DFT results

compound & symmetry & system & theory & remark & highest Γ-point phonon frequency [cm⁻¹] & experimental value \\
\hline
tetragonal Ba2 O6 Sb1 Tl1 & I4/m & pressure: 4 GPa & r2SCAN meta-GGA & without LO-TO splitting & 736 & - \\
orthorhombic Be1 Cd4 Se1 Te4 & Imm2 & - & DFT (PBEsol) & without LO-TO splitting & 412 & - \\
orthorhombic Cl1 N3 & Cmc21 & - & rVV10 & without LO-TO splitting & 2069 & - \\
SrMgAg2In2 & P-3m1 & - & DFT (PBEsol) & without LO-TO splitting & 188 & - \\
AlVO4 & F-43m & - & DFT (PBEsol) & without LO-TO splitting & 1038 & - \\
tetragonal Hf-Mo-Ru compound Hf2MoRu & P4/mmm & - & DFT (PBEsol) & without LO-TO splitting & 206 & - \\
cubic Ba2FeH6 (barium iron hydride) & Fm-3m & - & HSE06 hybrid DFT & without LO-TO splitting & 1524 & - \\
monoclinic Hg4 Se1 Te3 & Pm & - & DFT (PBEsol) & without LO-TO splitting & 161 & - \\
Al3Ni2 & Cmmm & - & SevenNet-l3i5 (machine-learned potential) & without LO-TO splitting & 399 & - \\
β-InSe & P63/mmc & +0.5% uniaxial strain along [11-20] & DFT-LDA & without LO-TO splitting & 231 & unstrained InSe (P63/mmc): highest zone-centre phonon = 227 cm⁻¹ (micro-Raman at room temperature) \\
hexagonal Ag2 Cs2 Se1 Te1 & P-6m2 & - & MACE-MPA-0 (machine-learned potential) & without LO-TO splitting & 149 & - \\
rhombohedral In4AlN5 (indium aluminum nitride) & R3m & -4.5% uniaxial deformation along [1-100] & GFN1-xTB (tight binding) & without LO-TO splitting & 512 & - \\
orthorhombic Ca3NbN3 (calcium niobium nitride) & Cmcm & - & DFT (PBEsol) & without LO-TO splitting & 770 & - \\
GdScO3 & Pnma & +3% uniaxial strain along [100] & rigid-ion Morse (force field) & without LO-TO splitting & 711 & unstrained GdScO3 (Pnma): highest zone-centre phonon = 669 cm⁻¹ (single crystal, polarized Raman scattering at room temperature) \\
tetragonal AgScTe2 (silver scandium telluride) & P-4m2 & - & r2SCAN meta-GGA & without LO-TO splitting & 235 & - \\
Mg4ZnS3Se2 & R3m & - & r2SCAN meta-GGA & without LO-TO splitting & 402 & - \\
monoclinic Hf1 Se2 Te2 Zr1 & P2/m & - & BEEF-vdW & without LO-TO splitting & 211 & - \\
tetragonal Cs2 I4 Se1 & I4/mmm & biaxially strained by +3% in the (001) plane, cell otherwise fixed & DFT (PBEsol) & without LO-TO splitting & 150 & - \\
SnGe7 & I-42m & - & DFT (PBEsol) & without LO-TO splitting & 276 & Ge0.875Sn0.125 (alloy, diamond cubic, biaxially strained, Fd-3m): highest zone-centre phonon = 295 cm⁻¹ (film, 125 K, Raman spectroscopy) \\
rhombohedral FrPtF6 (francium platinum fluoride) & R-3m & under biaxial strain of -1% in the (0001) plane & PET-MAD-S 1.6 (machine-learned potential) & doubtful: it relaxed to a cell whose proportions differ from the given one's by over 8%; without LO-TO splitting & 631 & - \\
trigonal Cd2 Mg1 S1 Te2 & P3m1 & - & DFT (PBEsol) & without LO-TO splitting & 266 & - \\
trigonal Hf2 Pt1 S5 Se1 & P3m1 & - & rVV10 & without LO-TO splitting & 319 & - \\
trigonal Cs2LiRhF6 (cesium lithium rhodium fluoride) & P-3m1 & - & optB88-vdW & without LO-TO splitting & 566 & - \\
CuAu-type CuInSe2 & - & - & DFT (PBEsol) & without LO-TO splitting & 207 & CuInSe2 (I-42d): highest zone-centre phonon = 212 cm⁻¹ (unpolarised far-infrared reflectivity) \\
monoclinic Ta-W-Nb compound TaW2Nb & C2/m & - & DFT (PBEsol) & without LO-TO splitting & 247 & - \\
monoclinic CaAl2O4 (calcium aluminum oxide) & P21/m & under biaxial strain of +0.8% in the (001) plane & rigid-ion Morse (force field) & without LO-TO splitting & 828 & - \\
hexagonal Ca4Nb2O9 (calcium niobium oxide) & P63/m & - & DFT (PBEsol) & without LO-TO splitting & 798 & - \\
monoclinic Ge2 Lu1 O7 Sc1 & C2 & in the LaScGe2O7 lattice & DFT (PBEsol) & without LO-TO splitting & 850 & - \\
Ag2PbBr4 & C2/m & +1.5% biaxial strain in the (010) plane & MACE-MPA-0 (machine-learned potential) & without LO-TO splitting & 151 & - \\
CuAu-ordered CuAlSe2 & P-4m2 & -1.6% uniaxial strain along [110] & HSE06+D3 & doubtful: the cell may not be fully relaxed; without LO-TO splitting & 385 & - \\
cubic O2 Sb1 Sc6 Ta1 & Fm-3m & - & DFT (PBEsol) & without LO-TO splitting & 444 & - \\
rhombohedral BaBiO3 (barium bismuth oxide) & R3 & - & HSE06 hybrid DFT & without LO-TO splitting & 579 & BaBiO3 (monoclinic distorted perovskite, C2/m): highest zone-centre phonon = 570 cm⁻¹ (Raman scattering) \\